Calculations on zirconium titanate (Cmmm) (-2% biaxial strain in the (001) plane) with PBE yield a calculated smallest direct gap of 2.244 eV. Experiment gives unstrained ZrTiO4 (alloy, Pbcn) a band gap of 3.65 eV (diffuse reflectance at room temperature).

Calculations on ZnPbS2 (Pmmn) with HSE06@PBE yield a calculated smallest direct gap of 1.549 eV.

With PBE, we obtain for disodium acetylide (I41/acd) (+0.75% biaxial strain in the (001) plane) a calculated smallest direct gap of 3.555 eV.

With PBE0, we obtain for TiGe2O6 (C2) (+1.5% biaxial strain in the (001) plane) a calculated smallest direct gap of 6.831 eV.

Calculations on InAlSb2 (indium aluminum antimonide) (P3m1) (+1% uniaxial strain along [11-20]) with PBEsol yield a calculated smallest direct gap of 0.356 eV.

Calculations on Pb2SSe (P3m1) with PBE yield a calculated smallest direct gap of 1.145 eV. Experimentally, PbS0.5Se0.5 (alloy, Fm-3m) has a band gap of 0.33 eV (300 K).

Calculations on table salt (P63/mmc) with HSE06@PBE yield a calculated smallest direct gap of 6.104 eV. Experiment gives NaCl (Fm-3m) a band gap of 9.0 eV (approximate, optical absorption).

With r²SCAN+D3(BJ), we obtain for Ca2SbTaO6 (I4/m) (at 2 GPa) a calculated smallest direct gap of 1.689 eV.

Calculations on PbFBr (P4/nmm) with LDA yield a calculated smallest direct gap of 2.359 eV.

Calculations on Y3In5N8 (Cmm2) (-2.4% biaxial strain in the (001) plane) with HSE06@PBE yield a calculated smallest direct gap of 2.357 eV.

Calculations on CdSnO2 (cadmium tin oxide) (P4/nmm) (on the lattice of MgSnO2) with revPBE+D3 yield a calculated smallest direct gap of 1.090 eV.

With LDA, we obtain for Mo2SSe3 (P2/m) a calculated smallest direct gap of 1.197 eV.

With r2SCAN, we obtain for Pb3SnTe4 (lead tin telluride) (P4/mmm) (+2.4% biaxial strain in the (001) plane, other dimensions held) a calculated smallest direct gap of 0.701 eV.

Calculations on LaCN (C2/m) with r2SCAN yield a calculated smallest direct gap of 0.778 eV.

With PBEsol, we obtain for Cd2ScAl3O8 (cadmium scandium aluminum oxide) (R-3m) (on the lattice of Zn2ScAl3O8) a calculated smallest direct gap of 2.999 eV.

Calculations on Cs2CuBiCl6 (cesium copper bismuth chloride) (Fm-3m) (at 4 GPa) with r²SCAN+rVV10+SOC yield a calculated smallest direct gap of 1.209 eV.

Calculations on LiBeP (P4/nmm) with BLYP yield a calculated smallest direct gap of 1.792 eV.

Calculations on La2PbSnO6 (R-3) (+1% biaxial strain in the (0001) plane) with PBEsol yield a calculated smallest direct gap of 2.767 eV.

Calculations on GaAl2N3 (gallium aluminum nitride) (P3m1) (+1% biaxial strain in the (0001) plane) with GW (G₀W₀@PBE) yield a calculated smallest direct gap of 4.089 eV. In experiments on GaAl2N3 (alloy, P63mc), the band gap is 4.87 eV (film, optical transmittance and reflectance).

Calculations on Li4AuCuSb2 (lithium gold copper antimonide) (R3m) (+3% biaxial strain in the (0001) plane) with PBE0 yield a calculated smallest direct gap of 0.934 eV.

Calculations on bismuth antimonate (P21/c) with B3LYP yield a calculated smallest direct gap of 3.148 eV.

With PBEsol, we obtain for W2CrMoO12 (tungsten chromium molybdenum oxide) (Imm2) (at 8 GPa) a calculated smallest direct gap of 0.261 eV.

With GW (G₀W₀@PBE), we obtain for Zn2SeTe (P-4m2) a calculated smallest direct gap of 1.438 eV. Measurements on ZnSe0.5Te0.5 (alloy, F-43m) find a band gap of 2.3 eV.

Calculations on GeSiO4 (Cmmm) (+3% uniaxial strain along [100]) with GW (G₀W₀@PBEsol) yield a calculated smallest direct gap of 5.525 eV.

With r2SCAN, we obtain for Li2SiO3 (Cmc21) (-3.6% biaxial strain in the (001) plane, other dimensions held) a calculated smallest direct gap of 6.742 eV.

Calculations on Ga3Al3P2As4 (P3m1) (+2.25% shear strain between [1-100] and [0001]) with HSE06@PBE yield a calculated smallest direct gap of 1.785 eV.

Calculations on NaLiTaNbO6 (R3) with PBE yield a calculated smallest direct gap of 3.305 eV.

Calculations on CdZnAl4O8 (cadmium zinc aluminum oxide) (F-43m) with r²SCAN+rVV10 yield a calculated smallest direct gap of 3.852 eV.

Calculations on an isolated sheet of W2Se3S (+0.5% biaxial strain in its plane) with r²SCAN+rVV10 yield a calculated smallest direct gap of 1.691 eV.

With LDA+SOC, we obtain for zinc-blende titanium monocarbide (F-43m) a calculated smallest direct gap of 0.283 eV.

Calculations on In2Al2S3Se (Pm) (+1.5% biaxial strain in the (010) plane, other dimensions held) with HSE06@PBE yield a calculated smallest direct gap of 2.740 eV.

With r2SCAN, we obtain for 27R-carborundum (R3m) (+1.5% uniaxial strain along [0001]) a calculated smallest direct gap of 3.591 eV. When unstrained SiC (3C, F-43m) is measured, the smallest direct gap is 6.0 eV (298 K).